{"formula": "cubic AlLaO3", "sg": "Pm-3m, cubic", "case": "-3% biaxial strain in the (110) plane", "xc": "PET-OMat-S (machine-learned potential)", "energy relative to the unstrained cell [meV/atom]": 28.31, "mean in-plane stress, positive in tension [GPa]": -14.43}
{"formula": "CoNi", "sg": "P6_3/mmc, hexagonal", "xc": "EAM (force field)", "volume [Å³ per atom]": 11.0}
{"formula": "GaSe", "case": "free-standing 2D crystal, on the lattice of GaS", "xc": "RPBE", "ionization potential [eV]": 5.60}
{"formula": "SiGe", "sg": "Pmma", "case": "+2% biaxial strain in the (010) plane", "xc": "HSEsol", "calculated smallest direct gap [eV]": 0.901}
{"formula": "AlInN3Sc", "sg": "P3m1, trigonal", "case": "-1% biaxial strain in the (0001) plane", "xc": "GGA-PBEsol", "volume [Å³ per atom]": 10.5}
{"formula": "In2GaP3", "sg": "Imm2", "case": "+0.8% uniaxial strain along [010]", "xc": "PET-OMAD-S (machine-learned potential)", "volume [Å³ per atom]": 23.6}
{"formula": "CaHMgN", "sg": "I-4m2, tetragonal", "xc": "GGA-PBE", "volume [Å³ per atom]": 13.6}
{"formula": "AuAgZn6", "sg": "R-3m", "case": "at 7.5 GPa", "xc": "GGA-PBE", "change in volume [%]": -6.835}
{"formula": "ReS4V", "case": "free-standing 2D crystal, +4.5% uniaxial strain along a shortest lattice vector", "xc": "revPBE", "calculated smallest direct gap [eV]": 1.146}
{"formula": "HfWO5", "sg": "Pm", "case": "+3.6% shear strain between [010] and [001]", "xc": "GGA-PBEsol", "hole mass (harmonic mean over directions) [m_e]": 2.153, "energy relative to the unstrained cell [meV/atom]": 2.395, "shear stress [GPa]": 1.680}
{"formula": "defect chalcopyrite Al2CdTe4", "xc": "rSCAN", "hole mass (harmonic mean over directions) [m_e]": 0.309}
{"formula": "AlInPSb", "sg": "Pmm2, orthorhombic", "case": "+2.25% uniaxial strain along [100], other dimensions held", "xc": "HSE06@PBE", "calculated smallest direct gap [eV]": 0.922}
{"formula": "K2NbO6Ta", "sg": "P4/mmm, tetragonal", "xc": "GGA-PBEsol", "energy of formation [eV per atom]": -2.70}
{"formula": "Sc2GaN3", "sg": "P-3m1", "case": "on the lattice of Sc2InN3", "xc": "GGA-PBEsol", "mean distance to the nearest neighbour [Å]": 2.253, "mean distance from the Ga site to its 6 nearest neighbours [Å]": 2.230}
{"formula": "Se5Te3W4", "sg": "P3m1, trigonal", "case": "-0.75% biaxial strain in the (0001) plane", "xc": "PBE+D3(BJ)", "lattice constant a [Å]": 3.335, "lattice constant c [Å]": 26.38, "density [g/cm³]": 9.888, "mean distance to the nearest neighbour [Å]": 2.583, "shortest distance from Se to its first shell of neighbours [Å]": 2.538, "longest distance from Se to its first shell of neighbours [Å]": 2.547}
{"formula": "ReSeTe", "case": "free-standing 2D crystal", "xc": "PET-OMat-S (machine-learned potential)", "mean in-plane Young's modulus of the sheet [N/m]": 49.11}
{"formula": "Ca6CoNiTi2O12", "sg": "R32", "xc": "GGA-PBE", "remark": "doubtful: it includes the strain energy of another functional's geometry", "energy of formation [eV per atom]": -2.76}
{"formula": "cubic CsGeI3", "xc": "LDA", "remark": "doubtful: it includes the strain energy of another functional's geometry", "energy relative to the P4/mbm structure [meV/atom]": 11.55}
{"formula": "Hf3N8Si3", "sg": "Pm, monoclinic", "case": "on the lattice of Ge3Si3N8", "xc": "HSE06@PBE", "calculated band gap [eV]": 2.62}
{"formula": "Al2O3", "sg": "R3m", "xc": "vdW-DF", "volume [Å³ per atom]": 9.5, "experimental value": "Al2O3 (R-3c): volume 8.49 Å³/atom (298 K, diffraction)"}
{"formula": "Au5CuSn6", "sg": "P-3m1, trigonal", "xc": "PBE+D3", "density of states within about 0.4 eV of the Fermi level [states/eV per atom]": 0.335}
{"formula": "CaP2Zn2", "sg": "P-3m1, trigonal", "case": "+1.5% biaxial strain in the (10-10) plane", "xc": "r²SCAN+rVV10", "calculated smallest direct gap [eV]": 1.408}
{"formula": "CuGeInSe4", "sg": "I-4, tetragonal", "case": "-2% biaxial strain in the (001) plane", "xc": "SevenNet-0+D3(BJ) (machine-learned potential)", "energy relative to the unstrained cell [meV/atom]": 1.968, "mean in-plane stress, positive in tension [GPa]": -0.647}
{"formula": "ReS8Ti3", "sg": "P-6m2, hexagonal", "xc": "PBE+D3(BJ)", "volume [Å³ per atom]": 17.9}